Formula & Space group & Case & Method & Remark & Result & experiment \\
\hline
Zr2Ga intermetallic & I4/mcm & - & CHGNet 0.3.0 (machine-learned potential) & - & V/N 20.7 A^3/atom & volume = 20.39 Å³/atom (diffraction) \\
Ge5Si3 & P3m1 & uniaxial strain ε = -1.6% along [11-20] & PBEsol0 & - & calculated band-gap energy 1.27 eV & - \\
BaHg2Se7Si2 & Pc & - & PW91 & doubtful: it includes the strain energy of another functional's geometry & formation energy from the elements -0.66 eV atom⁻¹ & - \\
Ge3Si3V10 & P-62m & - & MS2 & - & density of electronic states g(E) within roughly 0.4 eV on either side of the Fermi level 0.704 states/eV per atom & - \\
Mo2S3Te & P-6m2 & (0001) plane strained biaxially by -2% & PBE+D3(BJ) & - & elastic strain energy 10.99 meV/atom; mean in-plane stress σ∥ (positive = tensile) -4.907 GPa & - \\
NaLiAl2O4 & C2/m & +3.6% shear strain between [001] and [010] & PBEsol & - & lowest optical phonon frequency at Γ (imaginary shown as negative) 172.5 cm^-1 & - \\
B4CTa5 & R-3m & under 3 GPa pressure & PBEsol & - & density of electronic states g(E) within roughly 0.2 eV on either side of the Fermi level 0.223 states/eV per atom & - \\
AlGa2P2Sb & Imm2 & - & LDA & - & K0 76 GPa & - \\
β-O8P2Pb3 & R-3m & (11-20) plane strained biaxially by +3% & rev-vdW-DF2 & - & a 5.584 Å; c 20.87 Å; crystal density 7.381 g/cm3; mean NN distance 1.764 Å; minimum first-shell coordination distance d_min of Pb 2.385 Å; largest Pb–ligand distance in the first coordination shell 2.635 Å & unstrained O8P2Pb3 (C2/c): density = 7.45 g/cm³ \\
tetragonal BaO3Ti & - & (110) plane strained biaxially by +2% & PBE & without LO-TO splitting & ω_max(Γ) 602 cm^-1 & unstrained BaO3Ti (P4mm): highest zone-centre phonon = 519 cm⁻¹ (polycrystal, Raman) \\
strontium zirconium titanium oxide (Sr2ZrTiO6) & P4/mmm & - & MACE-MPA-0 (machine-learned potential) & - & V/N 13.5 A^3/atom & - \\
lead hafnium titanium oxide (Pb3Hf2TiO9) & Pm & - & r2SCAN & doubtful & calculated Eg (direct) 3.080 eV & - \\
rock-salt CTa & - & - & PBE & - & density of electronic states g(E) within roughly 0.2 eV on either side of the Fermi level 0.319 states/eV per atom; mean Fermi speed 9.505 10⁵ m/s; Voigt–Reuss–Hill shear modulus 223.7 GPa; Hill-averaged Young's modulus 546.9 GPa; elastic constant C11 732.5 GPa; elastic constant C12 126.1 GPa & shear modulus = 216 GPa (room-temperature experiment of Brown et al. 1966), Young's modulus = 560 GPa, C11 = 550 GPa (B1, single crystal, neutron data), C12 = 150 GPa (B1, single crystal, neutron data) \\
indium gallium selenide (InGaSe2) & P-6m2 & - & PBE+D3(BJ) & - & K0 29 GPa & - \\
BiS6Sb3 & R3m & - & PBE+D3(BJ) & doubtful: the gap is so narrow that the bands may be inverted & electron effective mass 0.19 mₑ & - \\
fcc La & Fm-3m & - & LDA & - & V/N 35.0 A^3/atom & volume = 37.03 Å³/atom (diffraction) \\
As5In8P3 & Pm & +2% equibiaxial strain in (001), other strain components zero & HSE06 & - & calculated Eg (direct) 0.460 eV & - \\
PbRuO3 & Pm-3m & - & LDA & - & net spin moment 0.19 μB/atom & - \\
CPb2Si & Pmm2 & uniaxial strain ε = -3.6% along [001] & LDA & - & density of electronic states g(E) within roughly 0.2 eV on either side of the Fermi level 0.348 states/eV per atom; mean Fermi speed 8.983 10⁵ m/s & - \\
Pt4SSe4Te3 & Pm & +2.4% shear strain between [010] and [001] & r2SCAN+D3(BJ) & - & calculated band-gap energy 0.00 eV & - \\
titanium molybdenum nitride (TiMoN) & P3m1 & - & PBEsol & - & V/N 12.0 A^3/atom & - \\
Mo2SeTa2Te7 & Pm & - & rVV10 & - & density of electronic states g(E) within roughly 0.4 eV on either side of the Fermi level 0.488 states/eV per atom & - \\
Ti2CrB2 & P4/mbm & - & PBE & - & density of electronic states g(E) within roughly 0.2 eV on either side of the Fermi level 0.570 states/eV per atom & - \\
B2NP & R3m & -0.75% biaxial strain in the (0001) plane & HSE06@PBE & - & calculated Eg (direct) 2.295 eV & - \\